Task: estimate the r²SCAN result for ScAuGe (P6₃mc, no. 186).
Answer: unit cell dimension a 4.325 Å, lattice parameter c 6.916 Å, density 9.324 g/cm^3 and mean nearest-neighbour (NN) spacing 2.677 Å
Experiment gives it a = 4.308 Å (Guinier powder X-ray diffraction).